First-principles data

Compound  Symmetry  System  Theory  Result  measured
WMn2Al2Si4  I4/mmm, tetragonal  double counting: fixed, bands: pbesol, kelvin: 600  PBEsol+DMFT at 600 K with a fixed double counting, paramagnetic  DMFT spectral gap in the paramagnetic state 0.0 eV; DFT+DMFT mass enhancement factor 1.40; linear specific-heat coefficient γ (DMFT, per f.u.) 9.5 mJ/(mol K²); maximum persistent local moment μ_loc (one Cartesian component, paramagnetic DMFT) 0.27 Bohr magnetons; largest single-axis instantaneous local moment from dynamical mean-field theory 1.80 Bohr magnetons  -
CsPbVSe4  Pnma, orthorhombic  -  r2SCAN+rVV10  V/N 32.0 A^3/atom  -
Mn4AlW2SiO12  P-1, triclinic  -  r2SCAN+U  magnetic moment 0.00 Bohr magnetons per atom  -
FeAlSi  Fdd2, orthorhombic  -  PBEsol+DMFT at 600 K with a fixed double counting, paramagnetic  DMFT spectral gap in the paramagnetic state 0.0 eV; DFT+DMFT mass enhancement factor 1.76; linear specific-heat coefficient γ (DMFT, per f.u.) 13.9 mJ/(mol K²); largest single-axis instantaneous local moment from dynamical mean-field theory 1.72 Bohr magnetons; maximum persistent local moment μ_loc (one Cartesian component, paramagnetic DMFT) 0.55 Bohr magnetons  -
Cu2PtMoO6  C2, monoclinic  without spin polarization  r2SCAN meta-GGA  ρ 6.18 g/cm3; E_coh 4.76 eV/atom  -
HoOCl  Pmmn  -  r2SCAN+rVV10  ρ 5.66 g/cm3; ΔE vs. competing phases 91 meV/atom  -
BiCuInSe4  R3m, rhombohedral  -  r2SCAN+rVV10  V/N 24.8 A^3/atom  -
ScAgC  P4/mmm, tetragonal  -  r2SCAN meta-GGA  ρ 6.22 g/cm3; ΔE vs. competing phases 247 meV/atom; E_coh 4.99 eV/atom; DOS(EF) 0.49 per eV per atom  -
Ni2Pd3Au  P4mm, tetragonal  -  PBEsol+DMFT at 600 K with a fixed double counting  magnetic-ion share of the DMFT DOS at the gap edge where that share is smaller (0 if gapless or if a wide band sets the gap) 0.00 %  -
RuSb  Pnma, orthorhombic  -  r2SCAN meta-GGA  V/N 18.5 A^3/atom  volume = 18.15 Å³/atom (diffraction)
CaFeAs2  P2_1/m, monoclinic  -  r2SCAN meta-GGA  E_f -0.74 eV/atom  -
NaFeO3  R-3, rhombohedral  -  HSE06 hybrid DFT  calculated VBM–CBM gap 2.66 eV  -